Simulation summary

PBE gives ordered Sn0.5Si0.5 in I-4m2, #119 a volume of 22 Å³ per atom.

r2SCAN gives the I_Te defect (site 3 of 3) in ordered WSe0.5Te1.5 in P3m1, #156 (1 of 12 replaced) (remark: doubtful: it includes the strain energy of another functional's geometry) a substitution energy of 1.2 eV.

AM05 predicts that a (11-20)-oriented surface of Ge3SSeTe in P3m1, #156 (4.0-Å-thick slab) (remark: doubtful: it includes the strain energy of another functional's geometry) has a surface energy of 0.2 J/m².

PBE+D3 gives ZnSnCTe in R3m, #160 a density of states within about 0.2 eV of the Fermi level of 0.118 states/eV per atom.

SevenNet-0 (machine-learned potential) predicts that Sc3Al2N5 in C2/m (remark: without LO-TO splitting) has a highest zone-center phonon of 691 cm⁻¹.

HSE06@PBE gives the (101) surface of NaGaTe2 in I4/mcm (13.0 Å film) a theoretical smallest direct gap of 1.528 eV.

PBEsol predicts that a (100)-oriented surface of Ni2GaSb in Pmn2_1, #31 (3.7-Å-thick slab) has a work function of 4.5 eV.

PW91 predicts that Sr3AlN3 in P6_3/m, #176 has a volume of 20 Å³ per atom.

PBEsol predicts that a neutral C vacancy in ScTaC2 in P63/mmc (32-atom cell, from the pure elements) has a formation energy of 0.4 eV.

r2SCAN predicts that a (11-20)-oriented surface of LaAgO2 in P6_3/mmc, #194 (5.8-Å-thick slab) has an electron affinity of 1.6 eV.

PBEsol predicts that a (101)-oriented surface of WNi in P4/mmm, #123 (10.8-Å-thick slab) has a work function of 5.2 eV.

PBEsol predicts that a (100)-oriented surface of CoCuSi2 in Pmn2_1, #31 (10.2-Å-thick slab) has a work function of 4.7 eV.

HSE06 gives a (11-20)-oriented surface of In3NP2 in P3m1, #156 (7.9-Å-thick slab) an ionization energy of 5.7 eV.

PBEsol predicts that In3Al2As4Sb in Cm has a shortest distance between two atoms of 2.459 Å.

PBEsol predicts that Sr2Ba2IrRhO8 in Amm2, #38 (remark: doubtful: the cell and its end members may not have kept one structure) has an energy of mixing from SrBaRhO4 and SrBaIrO4 in the I4mm structure of -6.528 meV/atom.

PBE+D3(BJ) predicts that the Si_Ge× defect (3-fold site) in SnSi5C4Ge2 in P3m1, #156 (supercell size: 36 atoms) has a density of states within about 0.4 eV of the Fermi level of 0.163 states/eV per atom.

LDA gives ZrMoN2 in P-6m2, #187 a density of states within about 0.4 eV of the Fermi level of 0.423 states/eV per atom.

PBE gives Ni2TlSe2 in I4/mmm, #139 a density of states within about 0.2 eV of the Fermi level of 0.926 states/eV per atom.

PBEsol+D3(BJ) predicts that SnGe10Si in Pm has a density of states within about 0.4 eV of the Fermi level of 0.058 states/eV per atom.

LDA predicts that a sheet of WMoO6 in Pm (2 layers) (remark: doubtful) has an ionization energy of 9.1 eV.

HSE06 gives the (010) surface of PdSeS in P21/c (11.5 Å film) an electron affinity of 4.7 eV.

HSE06@PBE predicts that the (100) surface of Ga2AlP3 in Imm2 (3.9 Å film) has an electron affinity of 3.4 eV.

PBEsol gives the (11-20) surface of GeSi2 in P3m1 (3.9 Å film, hydrogen-capped) an electron affinity of 2.9 eV.

r2SCAN gives stishovite (silicon dioxide) a theoretical widest gap near the Fermi level of 6.308 eV and a theoretical gap between filled and empty levels of 6.308 eV. Experimentally, it has an optical gap of 8.75 eV (single crystal, 290 K, optical absorption threshold).

PET-MAD-S 1.6 (machine-learned potential) predicts that a (100)-oriented surface of Sr2Ca2SiGe in Pmn2_1, #31 (4.9-Å-thick slab) has a surface energy of 0.6 J/m².

PBEsol predicts that Cs2NaLiH4O4 in Cm, #8 has a volume of 17 Å³ per atom.

r²SCAN+rVV10 predicts that a two-dimensional (2D) nanosheet of ZrS2 (zirconium(IV) sulfide) in P6_3mc, #186 (1-layer) has an electron affinity of 5.3 eV.

rigid-ion Morse (force field) gives a (0001)-oriented surface of geikielite (magnesium metatitanate) in R-3, #148 (13.9-Å-thick slab) a surface energy of 1.1 J/m².

PBEsol predicts that MgCdZnS3 in C222_1, #20 has a longitudinal speed of sound in a polycrystal of 5.013 km/s, a transverse speed of sound in a polycrystal of 2.397 km/s and an elastic Debye temperature of 286.1 K.

PBE gives Hf3ZrO4S2Te2 in P1, #1 an electron effective mass of 0.73 electron masses.

r2SCAN predicts that the Zr_Nb defect (site 4 of 4) in Nb6AsP5 in C2, #5 (1 of 30 replaced) has a substitution energy of -0.4 eV.

LDA gives the P_i× defect in ordered Ga0.8Al0.2P in Cm, #8 (supercell size: 30 atoms) (remark: doubtful) a net spin moment of the cell of 0.158 μB and a largest spin moment on one atom of 0.051 μB.